{"compound": "CaPdCuGa₂", "space_group": "I-4m2", "system": "at 10 GPa", "method": "GGA-PBEsol", "electronic DOS in a window of about ±0.2 eV centered on the Fermi energy [states/eV per atom]": 0.478}
{"compound": "MnGa₄", "space_group": "Im-3m", "system": "+4.5% shear strain between [110] and [001]", "method": "GGA-PBEsol", "remark": "not the ground state", "electronic DOS in a window of about ±0.2 eV centered on the Fermi energy [states/eV per atom]": 0.443, "spin polarization around the Fermi energy [%]": 45.55, "max. atomic spin moment ms [Bohr magnetons]": 0.588, "elastic strain energy [meV per atom]": 8.040, "shear stress component [GPa]": 3.387, "measured": "MnGa4 (Im-3m): ordered moment = 0.8 μB (for Mn, at 1.5 K, by neutron powder diffraction, on a polycrystal)"}
{"compound": "Na₃GaTe₄", "space_group": "I-42m", "method": "HSE06", "electronic DOS in a window of about ±0.2 eV centered on the Fermi energy [states/eV per atom]": 0.672}
{"compound": "NiGe3S4", "space_group": "Pmmm", "system": "on the lattice of SnGe3S4", "method": "r²SCAN", "electronic DOS in a window of about ±0.2 eV centered on the Fermi energy [states/eV per atom]": 0.174, "spin polarization around the Fermi energy [%]": -57.91, "max. atomic spin moment ms [Bohr magnetons]": 1.469}
{"compound": "LaCuAl", "space_group": "P-6m2", "system": "on the lattice of LaPdAl", "method": "rSCAN", "electronic DOS in a window of about ±0.2 eV centered on the Fermi energy [states/eV per atom]": 1.066, "average vF [10⁵ m/s]": 3.095}
{"compound": "PdHgIn₄", "space_group": "P4/mmm", "method": "LDA+SOC", "electronic DOS in a window of about ±0.2 eV centered on the Fermi energy [states/eV per atom]": 0.357}
{"compound": "PtAgRu₆", "space_group": "P4/mmm", "method": "GGA-PBEsol", "electronic DOS in a window of about ±0.2 eV centered on the Fermi energy [states/eV per atom]": 1.250, "Hill shear modulus [GPa]": 162.8, "isotropic Young's modulus in the Voigt–Reuss–Hill (VRH) scheme [GPa]": 413.3, "second-order elastic constant C11 [GPa]": 467.7, "second-order elastic constant C12 [GPa]": 221.0, "second-order elastic constant C13 [GPa]": 213.1}
{"compound": "ZnNi₅", "space_group": "Cmmm", "method": "GGA-PBEsol", "electronic DOS in a window of about ±0.2 eV centered on the Fermi energy [states/eV per atom]": 1.251, "spin polarization around the Fermi energy [%]": -58.59, "max. atomic spin moment ms [Bohr magnetons]": 0.436}
{"compound": "Pb₂BeZnSe₄", "space_group": "Pmmm", "method": "revTPSS", "electronic DOS in a window of about ±0.2 eV centered on the Fermi energy [states/eV per atom]": 0.267}
{"compound": "Nb6MoPd", "space_group": "I4/mmm", "system": "-1% biaxial strain in the (110) plane", "method": "r²SCAN", "electronic DOS in a window of about ±0.2 eV centered on the Fermi energy [states/eV per atom]": 0.737, "elastic strain energy [meV per atom]": 3.048, "avg. in-plane stress (+ = tension) [GPa]": -2.657}
{"compound": "Hg₄SnSe₂Te₃", "space_group": "R-3m", "method": "GGA-PBEsol", "remark": "doubtful", "electronic DOS in a window of about ±0.2 eV centered on the Fermi energy [states/eV per atom]": 0.359}
{"compound": "MgRuCo₂C", "space_group": "P4/mmm", "system": "+3% biaxial strain in the (001) plane", "method": "LDA", "electronic DOS in a window of about ±0.2 eV centered on the Fermi energy [states/eV per atom]": 1.068, "spin polarization around the Fermi energy [%]": -49.11, "max. atomic spin moment ms [Bohr magnetons]": 0.800, "magnetocrystalline anisotropy energy E_MCA (positive favors an easy axis) [meV per atom]": -0.042, "Ku [MJ/m³]": -0.582, "local orbital moment on the most magnetic species [Bohr magnetons]": 0.023}
{"compound": "La4PSe3", "space_group": "I4/mmm", "system": "+0.75% biaxial strain in the (001) plane", "method": "GGA-PBEsol", "electronic DOS in a window of about ±0.2 eV centered on the Fermi energy [states/eV per atom]": 0.505, "elastic strain energy [meV per atom]": 1.979, "avg. in-plane stress (+ = tension) [GPa]": 1.504}
{"compound": "K2TiN2", "space_group": "P-3m1", "system": "-2.4% biaxial strain in the (0001) plane", "method": "optB86b-vdW", "electronic DOS in a window of about ±0.2 eV centered on the Fermi energy [states/eV per atom]": 0.426}
{"compound": "BiO₂", "space_group": "P4₂/mnm", "method": "LAK", "electronic DOS in a window of about ±0.2 eV centered on the Fermi energy [states/eV per atom]": 0.358}
{"compound": "RhAg2Cu3", "space_group": "P3m1", "method": "TPSS", "electronic DOS in a window of about ±0.2 eV centered on the Fermi energy [states/eV per atom]": 0.636}